Q: What does RPBE give for PtNiSi2 (Pmc21)?
A: The calculated Eg is 0.00 eV.

Q: What does PBEsol give for Ruddlesden-Popper Ba3Zr2S7 (I4/mmm) (ε_biax = -2.4% in the (001) plane)?
A: The calculated Eg is 0.45 eV.
Measurements on unstrained Ba3Zr2S7 (P42/mnm) find a band gap of 1.28 eV (single crystal, 295 K, photoluminescence peak).

Task: estimate the PBEsol result for tetragonal scheelite bismuth vanadium tetraoxide (I41/a) (-1.5% axial strain in the [110] direction).
Answer: calculated Eg 2.05 eV

Q: What does HSE06@PBE give for Ga3P2As (P3m1) (+1.5% uniaxial strain along [0001])?
A: The calculated Eg is 1.95 eV.

Q: What does PBE+D3(BJ) give for BiSbTe3 (R3m) (-2.25% biaxial strain in the (0001) plane)?
A: The calculated Eg is 0.17 eV.

Task: estimate the GW (G₀W₀@PBE) result for cubic HfO2 (Fm-3m).
Answer: calculated Eg 5.09 eV
Experimentally, HfO2 (phase not stated) has a band gap of 5.5 eV (bulk).

Task: estimate the HSE06 result for a freestanding sheet of HfVSe2Te2.
Answer: calculated Eg 0.00 eV

Task: estimate the r2SCAN result for ordered CdS0.5Se0.5 (P-4m2).
Answer: calculated Eg 1.21 eV

Task: estimate the HSE06@PBE result for LuAlO3 (lutetium orthoaluminate) (R-3c).
Answer: calculated Eg 6.86 eV

Task: estimate the SCAN result for ordered TaW0.5Mo0.5P2 (Pmm2) (-0.5% axial strain in the [100] direction).
Answer: calculated Eg 0.00 eV

Task: estimate the r2SCAN result for ZrSnGeSi3N8 (R3m) (+2.4% axial strain in the [0001] direction).
Answer: calculated Eg 1.18 eV

Q: What does PBE0 give for cubic zirconium(IV) oxide?
A: The calculated Eg is 5.74 eV.
In experiments on it, the band gap is 5.8 eV (cubic fluorite, indirect).

Task: estimate the HSE06@PBE result for MgZn2O3 (P3m1) (ε_biax = +2.4% in the (0001) plane).
Answer: calculated Eg 2.98 eV
When MgZn2O3 (alloy, P63mc) is measured, the band gap is 3.99 eV (film, optical transmission).

Q: What does HSE06@PBE give for ordered Mg0.5Zn0.5O (P-4m2) (ε_biax = -0.75% in the (001) plane)?
A: The calculated Eg is 3.60 eV.
In experiments on Mg0.5Zn0.5O (alloy), the band gap is 4.5 eV (film).

Task: estimate the HSE06 result for Ba2TiSnO6 (P4mm).
Answer: calculated Eg 3.63 eV

Q: What does PBEsol give for Ca2HfRuO6 (I4/m) (on the lattice of Sr2HfRuO6)?
A: The calculated Eg is 0.00 eV.

Task: estimate the PBE result for GeSSe (Cc) (-3% uniaxial strain along [001], other dimensions held).
Answer: calculated Eg 1.90 eV

Task: estimate the PBE0 result for AlN (F-43m) (+2.4% uniaxial strain along [111]).
Answer: calculated Eg 5.18 eV
Experiment gives unstrained AlN (zincblende, F-43m) a band gap of 5.34 eV.

Task: estimate the HSE06@PBE result for ordered Sn0.5Ge0.25Si0.25O2 (I-4) (ε_biax = +0.8% in the (110) plane).
Answer: calculated Eg 3.30 eV

Task: estimate the PBEsol result for α-Sn (Fd-3m) (+1.6% uniaxial strain along [001], other dimensions held).
Answer: calculated Eg 0.00 eV
Experiment gives unstrained Sn (α, Fd-3m) a band gap of 0.0 eV (0 K).

Q: What does HSE06@PBE give for InGaAlAs3 (Imm2) (-1% uniaxial strain along [010])?
A: The calculated Eg is 0.94 eV.

Q: What does RPBE give for TiMo6Al (Pm-3) (-3% uniaxial strain along [111])?
A: The calculated Eg is 0.00 eV.

Task: estimate the HSE06@PBE result for wurtzite AlP (P63mc) (+2% biaxial strain in the (0001) plane).
Answer: calculated Eg 2.50 eV
As measured, unstrained AlP (F-43m) has a band gap of 2.45 eV (300 K, indirect).

Q: What does GW (G₀W₀@PBE) give for TiSnS4 (I-4) (+1.5% axial strain in the [001] direction)?
A: The calculated Eg is 2.06 eV.

Task: estimate the HSE06@PBE result for SbNbO4 (Cmmm).
Answer: calculated Eg 1.41 eV
As measured, SbNbO4 (Pna21) has a band gap of 3.12 eV (powder).

Q: What does PBEsol give for HfZn2 (Fd-3m) (using the HfCo2 cell parameters)?
A: The calculated Eg is 0.00 eV.
When unstrained HfZn2 (cubic Laves, MgCu2 type, Fd-3m) is measured, the band gap is 0 eV (a metal, no gap).

Task: estimate the HSE06@PBE result for Mg2ZnO3 (P-3m1) (uniaxial strain ∥ [0001]: +3%, transverse dimensions constant).
Answer: calculated Eg 4.36 eV

Task: estimate the PBEsol result for Ba2NF (P-3m1) (+4.5% biaxial strain in the (0001) plane).
Answer: calculated Eg 1.29 eV

Q: What does PBE give for MgMnTe2 (P-4m2)?
A: The calculated Eg is 1.74 eV.

Task: estimate the PBE result for YScAlN3 (Pm).
Answer: calculated Eg 0.67 eV

Q: What does LDA give for WSSe (R3m)?
A: The calculated Eg is 0.90 eV.
In experiments on WSSe (R3m), the optical gap is 1.84 eV (film, 1 layer, photoluminescence band centre).

Q: What does HSE06@PBE give for ordered Mg0.25Cd0.25Hg0.5Te (Pmm2) (-0.75% axial strain in the [001] direction)?
A: The calculated Eg is 0.99 eV.